Simulation summary

PET-MAD-S 1.6 (machine-learned potential) run on strontium titanium trioxide (Pm-3m), on the lattice of SrZrO3 finished: modulus of rigidity (Hill average) = 70.96 GPa, Hill-averaged Young's modulus = 163.9 GPa, elastic stiffness c11 = 146.9 GPa, elastic stiffness c12 = 45.25 GPa, elastic stiffness c44 = 88.76 GPa, polycrystalline Poisson's ratio ν (Hill average) = 0.155; vs expt.: SrTiO3 (perovskite, Pm-3m): shear modulus = 117 GPa (isotropic aggregate); unstrained SrTiO3 (perovskite, cubic, Pm-3m): Poisson's ratio = 0.226 (298 K, Hill average of single-crystal constants, ultrasonic pulse)
GGA-PBEsol run on chalcopyrite zinc tin diarsenide (I-42d) finished: modulus of rigidity (Hill average) = 31.98 GPa, Hill-averaged Young's modulus = 81.67 GPa, elastic stiffness c11 = 88.52 GPa, elastic stiffness c12 = 47.35 GPa, elastic stiffness c13 = 46.71 GPa, elastic stiffness c33 = 90.77 GPa; vs expt.: Young's modulus = 97.7 GPa
MACE-MPA-0 (machine-learned potential) run on GaLi3 (Fm-3m), on the lattice of Li3Ag finished: modulus of rigidity (Hill average) = 14.00 GPa, Hill-averaged Young's modulus = 33.76 GPa, elastic stiffness c11 = 26.75 GPa, elastic stiffness c12 = 15.34 GPa, elastic stiffness c44 = 25.12 GPa, polycrystalline Poisson's ratio ν (Hill average) = 0.206
SevenNet-l3i5 (machine-learned potential) run on La2YScO6 (Pm) finished: modulus of rigidity (Hill average) = 22.92 GPa, Hill-averaged Young's modulus = 59.59 GPa
PET-OMat-S (machine-learned potential) run on terbium(III) nitride (Fm-3m) finished: modulus of rigidity (Hill average) = 120.4 GPa, Hill-averaged Young's modulus = 288.4 GPa, elastic stiffness c11 = 324.5 GPa, elastic stiffness c12 = 76.45 GPa, elastic stiffness c44 = 118.0 GPa, polycrystalline Poisson's ratio ν (Hill average) = 0.198
LDA run on tantalum monophosphide (I41md) finished: modulus of rigidity (Hill average) = 123.5 GPa, Hill-averaged Young's modulus = 313.7 GPa, elastic stiffness c11 = 381.7 GPa, elastic stiffness c12 = 189.3 GPa, elastic stiffness c13 = 151.4 GPa, elastic stiffness c33 = 313.3 GPa
PET-OMat-S (machine-learned potential) run on Sn2PtLu (P4/mmm) finished: modulus of rigidity (Hill average) = 29.31 GPa, Hill-averaged Young's modulus = 79.91 GPa, elastic stiffness c11 = 131.4 GPa, elastic stiffness c12 = 104.0 GPa, elastic stiffness c13 = 71.71 GPa, elastic stiffness c33 = 125.5 GPa
GGA-PBEsol run on AlInO3 (R32) finished: modulus of rigidity (Hill average) = 90.14 GPa, Hill-averaged Young's modulus = 235.3 GPa, elastic stiffness c11 = 355.3 GPa, elastic stiffness c12 = 169.8 GPa, elastic stiffness c13 = 121.3 GPa
PET-OMat-S (machine-learned potential) run on Ga2In5P4As3 (R3m) finished: modulus of rigidity (Hill average) = 30.01 GPa, Hill-averaged Young's modulus = 76.44 GPa, elastic stiffness c11 = 99.34 GPa, elastic stiffness c12 = 35.42 GPa, elastic stiffness c13 = 30.72 GPa, elastic stiffness c33 = 114.2 GPa
r²SCAN run on AlBNP (P3m1), on the lattice of AlBNAs finished: modulus of rigidity (Hill average) = 116.5 GPa, Hill-averaged Young's modulus = 268.1 GPa, elastic stiffness c11 = 319.5 GPa, elastic stiffness c12 = 39.82 GPa, elastic stiffness c13 = 28.32 GPa
MACE-MPA-0 (machine-learned potential) run on CoMnOsSi (F-43m) finished: modulus of rigidity (Hill average) = 98.50 GPa, Hill-averaged Young's modulus = 256.9 GPa, elastic stiffness c11 = 311.6 GPa, elastic stiffness c12 = 172.3 GPa, elastic stiffness c44 = 124.3 GPa, polycrystalline Poisson's ratio ν (Hill average) = 0.304
PET-MAD-S 1.6 (machine-learned potential) run on silver gallate (R-3m), on the lattice of AgInO2 finished: modulus of rigidity (Hill average) = 14.63 GPa, Hill-averaged Young's modulus = 40.31 GPa, elastic stiffness c11 = 65.98 GPa, elastic stiffness c12 = 55.91 GPa, elastic stiffness c13 = 14.79 GPa, elastic stiffness c33 = 213.6 GPa
GFN1-xTB (tight binding) run on tsumoite (bismuth monotelluride) finished: modulus of rigidity (Hill average) = 27.04 GPa, Hill-averaged Young's modulus = 72.11 GPa, elastic stiffness c11 = 109.6 GPa, elastic stiffness c12 = 37.70 GPa, elastic stiffness c13 = 66.19 GPa, elastic stiffness c33 = 90.59 GPa
GFN1-xTB (tight binding) run on Ge5C7 (P3m1) finished: modulus of rigidity (Hill average) = 42.06 GPa, Hill-averaged Young's modulus = 108.5 GPa, elastic stiffness c11 = 291.2 GPa, elastic stiffness c12 = 111.5 GPa, elastic stiffness c13 = 13.33 GPa, elastic stiffness c33 = 87.19 GPa
GGA-PBE run on ordered NaTa0.5Nb0.5O3 (P4/mmm) finished: modulus of rigidity (Hill average) = 107.8 GPa, Hill-averaged Young's modulus = 271.7 GPa, elastic stiffness c11 = 423.1 GPa, elastic stiffness c12 = 71.27 GPa, elastic stiffness c13 = 71.24 GPa
PET-OMat-S (machine-learned potential) run on Mn2YBaO5 (P4/mmm) (remark: not the ground state) finished: modulus of rigidity (Hill average) = 58.13 GPa, Hill-averaged Young's modulus = 149.1 GPa, elastic stiffness c11 = 223.4 GPa, elastic stiffness c12 = 133.8 GPa, elastic stiffness c13 = 53.08 GPa, elastic stiffness c33 = 151.6 GPa
MACE-MPA-0 (machine-learned potential) run on Al2NiRu (P4/mmm) finished: modulus of rigidity (Hill average) = 102.1 GPa, Hill-averaged Young's modulus = 256.7 GPa, elastic stiffness c11 = 311.9 GPa, elastic stiffness c12 = 128.5 GPa, elastic stiffness c13 = 101.2 GPa, elastic stiffness c33 = 299.0 GPa
PET-OMat-S (machine-learned potential) run on fcc elemental iron (remark: not the ground state) finished: modulus of rigidity (Hill average) = 99.37 GPa, Hill-averaged Young's modulus = 227.1 GPa, elastic stiffness c11 = 165.4 GPa, elastic stiffness c12 = 76.09 GPa, elastic stiffness c44 = 168.4 GPa; vs expt.: Young's modulus = 120 GPa (austenite (fcc), 1185 K, dynamic technique), C11 = 154 GPa (fcc, 1428 K), C12 = 122 GPa (γ (fcc), single crystal, 1428 K, adiabatic, approximate), C44 = 77 GPa (γ (fcc), single crystal, 1428 K, adiabatic, approximate); Fe (cubic): shear modulus = 79.52 GPa (298 K)
vdW-DF-cx run on Mg2PI (R3m) finished: modulus of rigidity (Hill average) = 8.49 GPa, Hill-averaged Young's modulus = 23.04 GPa, elastic stiffness c11 = 60.70 GPa, elastic stiffness c12 = 32.44 GPa, elastic stiffness c13 = 9.82 GPa
MACE-MPA-0 (machine-learned potential) run on CsTi2P2 (I4/mmm) finished: modulus of rigidity (Hill average) = 17.26 GPa, Hill-averaged Young's modulus = 43.99 GPa, elastic stiffness c11 = 50.52 GPa, elastic stiffness c12 = 27.84 GPa, elastic stiffness c13 = 17.01 GPa, elastic stiffness c33 = 67.81 GPa
SevenNet-0 (machine-learned potential) run on rock-salt lead monoselenide finished: modulus of rigidity (Hill average) = 18.63 GPa, Hill-averaged Young's modulus = 48.59 GPa, elastic stiffness c11 = 97.02 GPa, elastic stiffness c12 = 13.48 GPa, elastic stiffness c44 = 10.10 GPa, polycrystalline Poisson's ratio ν (Hill average) = 0.304; vs expt.: shear modulus = 25.3 GPa (300 K, ultrasonic pulse-echo), Young's modulus = 65.2 GPa (rock salt, ultrasonic sound velocity), C11 = 117.8 GPa (cubic, single crystal, 298 K), C12 = 19.3 GPa (300 K), C44 = 15.9 GPa (rock salt, 298 K), Poisson's ratio = 0.291 (isotropic average of measured elastic constants)
MACE-MPA-0 (machine-learned potential) run on Ti2NbHfO8 (Pmmm) finished: modulus of rigidity (Hill average) = 82.67 GPa, Hill-averaged Young's modulus = 218.4 GPa, polycrystalline Poisson's ratio ν (Hill average) = 0.321, longitudinal acoustic velocity (polycrystalline average) = 7.311 km s⁻¹, S-wave velocity of the polycrystalline material = 3.753 km s⁻¹, elastic Debye temperature θD = 551.7 K
PET-OMat-S (machine-learned potential) run on NiCoRuSi6 (Imm2) finished: modulus of rigidity (Hill average) = 43.55 GPa, Hill-averaged Young's modulus = 120.0 GPa
LDA run on SnSi11 (R3) finished: modulus of rigidity (Hill average) = 57.36 GPa, Hill-averaged Young's modulus = 141.9 GPa, elastic stiffness c11 = 176.3 GPa, elastic stiffness c12 = 52.32 GPa, elastic stiffness c13 = 37.30 GPa
SevenNet-0 (machine-learned potential) run on Sn6CoAu5 (P-3m1) finished: modulus of rigidity (Hill average) = 13.54 GPa, Hill-averaged Young's modulus = 38.39 GPa, elastic stiffness c11 = 90.77 GPa, elastic stiffness c12 = 71.52 GPa, elastic stiffness c13 = 67.16 GPa, elastic stiffness c33 = 103.2 GPa
PET-OMat-S (machine-learned potential) run on Co2RuNb (P4/mmm) finished: modulus of rigidity (Hill average) = 114.4 GPa, Hill-averaged Young's modulus = 293.3 GPa, elastic stiffness c11 = 324.1 GPa, elastic stiffness c12 = 202.1 GPa, elastic stiffness c13 = 160.2 GPa, elastic stiffness c33 = 327.1 GPa
MACE-MPA-0 (machine-learned potential) run on In2GaSb3 (Imm2) finished: modulus of rigidity (Hill average) = 20.30 GPa, Hill-averaged Young's modulus = 52.74 GPa
GGA-PBEsol run on CdZn2SeTe2 (Cm) finished: modulus of rigidity (Hill average) = 20.92 GPa, Hill-averaged Young's modulus = 55.14 GPa, polycrystalline Poisson's ratio ν (Hill average) = 0.318, longitudinal acoustic velocity (polycrystalline average) = 3.694 km s⁻¹, S-wave velocity of the polycrystalline material = 1.908 km s⁻¹
PET-OMat-S (machine-learned potential) run on SrSbFeMnO6 (R3) finished: modulus of rigidity (Hill average) = 62.73 GPa, Hill-averaged Young's modulus = 159.6 GPa, elastic stiffness c11 = 225.0 GPa, elastic stiffness c12 = 106.9 GPa, elastic stiffness c13 = 56.97 GPa, elastic stiffness c33 = 177.1 GPa
LDA run on ordered Cd0.5Hg0.5Se (P-4m2) (remark: doubtful) finished: modulus of rigidity (Hill average) = 11.12 GPa, Hill-averaged Young's modulus = 31.48 GPa, elastic stiffness c11 = 83.27 GPa, elastic stiffness c12 = 44.82 GPa, elastic stiffness c13 = 57.52 GPa, elastic stiffness c33 = 69.84 GPa
PET-OMAD-S (machine-learned potential) run on Ta5TiC6 (P-3m1) finished: modulus of rigidity (Hill average) = 160.7 GPa, Hill-averaged Young's modulus = 407.4 GPa, elastic stiffness c11 = 495.8 GPa, elastic stiffness c12 = 167.5 GPa, elastic stiffness c13 = 214.8 GPa, elastic stiffness c33 = 447.5 GPa; vs expt.: Ta5TiC6 (alloy, Fm-3m): Young's modulus = 544 GPa
MS2 run on galena (PbS) (Fm-3m) finished: modulus of rigidity (Hill average) = 32.02 GPa, Hill-averaged Young's modulus = 81.42 GPa, elastic stiffness c11 = 144.7 GPa, elastic stiffness c12 = 16.68 GPa, elastic stiffness c44 = 19.34 GPa, polycrystalline Poisson's ratio ν (Hill average) = 0.271; vs expt.: shear modulus = 31.9 GPa (295 K, Voigt-Reuss-Hill average of measured elastic constants), Young's modulus = 70.2 GPa (300 K, from measured sound speeds, ultrasonic pulse-echo), C11 = 127 GPa (galena, single crystal, 298 K), C12 = 29.8 GPa (300 K), C44 = 23 GPa (300 K), Poisson's ratio = 0.28 (galena, isotropic mean value for mineral)